* La5Zn2O2 (Ima2, #46): r²SCAN+rVV10 shear modulus μ 18 GPa, Young's modulus (Y) 49 GPa
* Tl2Hg5Te8 (I-4m2, #119), (301) surface plane: r²SCAN+rVV10 (remark: perhaps lowered by a distortion) E_surf 0.34 J m-2
* Ho2Rh3Ga (P-3m1, #164): r²SCAN ΔH_f -0.89 eV per atom
* chromium(IV) oxide (CrO2) (Pnma, #62): r²SCAN bulk elastic modulus 135 GPa; vs measured: CrO2 (P42/mnm): bulk modulus 235 GPa (powder, high-pressure X-ray diffraction)
* full-Heusler LiIrGa2, (221) surface plane: r²SCAN workfunction 3.94 eV
* ScMgAl2 (P4/mmm), interstitial H: r²SCAN binding energy E_b of one inserted H atom -0.10 eV, ΔV on adding one H atom 1.5 Å^3, change in total magnetization of the cell upon insertion of one H atom 0.00 μ_B
* Hg6Cd (P4/mmm, #123): r²SCAN average volume per atom 27.1 Å^3/atom
* Hg8Cd7VTe8S8 (P1): r²SCAN+rVV10 (remark: the magnetic order is undecided) magnetic moment 0.09 μB per atom